DFT results

Calculations on BaTi2O5 (C2) with HSE06 hybrid DFT yield a net magnetic moment μ of 0.00 μ_B/atom.

With r2SCAN meta-GGA, we obtain for a (10-2) slab of monoclinic NiPt3Si4 (P21/m) (non-spin-polarized) a surface energy per unit area of 1.52 J m⁻².

Calculations on orthorhombic Sc3AlSi2 (Immm) with r2SCAN meta-GGA yield a K_0 of 97 GPa.

With r2SCAN meta-GGA, we obtain for orthorhombic Nb36B23S (Pmm2) (non-spin-polarized) a volume of 12.8 Å³ per atom.

With rev-vdW-DF2, we obtain for monoclinic Sb(NS2)8(AsF6)7F6 (C2/m) a formation energy per atom of -1.47 eV/atom.

Calculations on Sc5SbSe5 (C2/m) with r2SCAN+rVV10 yield a calculated density of 4.94 g/cc, an energy relative to competing phases of 39 meV atom⁻¹, a cohesive energy of 5.18 eV/atom and a Fermi-level density of states of 0.36 per eV per atom.

With r2SCAN (on a learned potential's structures, which DFT didn't relax again where its forces were small, with any size correction from that potential's own relaxations), we obtain for TiSn2O6 (Cmmm) (ion: Cu, by: interstitial, directions: 1) a copper interstitial migration energy along the most favorable pathway of 0.354 eV.

With rev-vdW-DF2, we obtain for TaSe3 (P21/m) a computed bandgap energy of 0.00 eV. Experimentally, TaSe3 (P21/m) has a band gap of 0 eV (a metal, no gap).

Calculations on beta-Li3PO4 with r2SCAN meta-GGA yield a computed bandgap energy of 6.83 eV. Measurements on Li3PO4 (Pnma) find an optical gap of 8.16 eV (single crystal, 293 K, optical absorption edge at K = 100 cm-1).

With r2SCAN meta-GGA, we obtain for a (10-14) slab of rhombohedral TiTaC2 (R-3m) (remark: on (10−14), N next to Ta, H to C) an adsorption energy ΔE_ads of NH3 dissociated into neighboring fragments, calculated with r2SCAN of -0.15 eV.

With r2SCAN meta-GGA, we obtain for a (041) slab of orthorhombic HfBi (Cmcm) a work function Φ of 4.13 eV.

With r2SCAN+rVV10, we obtain for tetragonal AgMg2GaS4 (I-42m) a particle elongation (Gibbs–Wulff construction) of 1.03, a flatness of the crystal's equilibrium form of 1, a relative area of the most exposed facet family in the Wulff construction of 53 %, an average surface energy of the equilibrium crystal shape of 0.72 J m⁻², an energy of formation of a 5 nm nanocrystal of -1.005 eV/atom and a Wulff crystal sphericity of 0.925.

With HSE06 hybrid DFT, we obtain for rhombohedral RbNdS2 (R-3m) (remark: 4f levels left out) a computed bandgap energy of 3.16 eV.

Calculations on hexagonal NaHf3N4 (P63/mmc) with DFT (PBEsol) yield a net magnetic moment μ of 0.00 μ_B/atom.

With r2SCAN+rVV10, we obtain for a (100) slab of monoclinic NdSe2 (P21/c) (remark: 4f levels left out) an ionization potential (IP) of 5.34 eV.

Calculations on Al2SiS (I-42d) with an optimally tuned hybrid (PBE-based) yield a computed smallest vertical gap minus fundamental gap at the optimally tuned hybrid level of 0.40 eV, a tuned short-range Fock exchange fraction α of 23.4 % and a spread of the WF selected for tuning of 7.99 Å².

Calculations on the (010) surface of CaSn (Cmcm) with RPBE yield an E_ads(N) from RPBE of 0.45 eV.

Calculations on RbAu3Ge2 (Pmmn) with r2SCAN meta-GGA yield a formation energy per atom of -0.22 eV/atom.

With r2SCAN+rVV10, we obtain for monoclinic EuSbO4 (P21/c) a calculated density of 7.32 g/cc, an energy relative to competing phases of -62 meV atom⁻¹ and a cohesive energy of 5.17 eV/atom.

Calculations on hexagonal Sc3Pt5 (P-62m) with r2SCAN meta-GGA yield a volume of 17.6 Å³ per atom.

With the study of doping limits (r2SCAN, against HSE06's band edges), we obtain for rhombohedral CdZnTeSe (R3m) an n-type Fermi-level limit below E_C of -0.47 eV and a p-type doping limit above the VBM of -0.37 eV.

Calculations on orthorhombic Ca2HfO4 (Pbam) with HSE06 hybrid DFT yield a computed bandgap energy of 5.48 eV.

With r2SCAN meta-GGA, we obtain for rhombohedral V3Cr3Ge2 (R32) (non-spin-polarized) a computed bandgap energy of 0.00 eV.

Calculations on a (10-11) slab of rhombohedral CaSnSe2 (R-3m) with r2SCAN meta-GGA yield a surface energy per unit area of 0.36 J m⁻².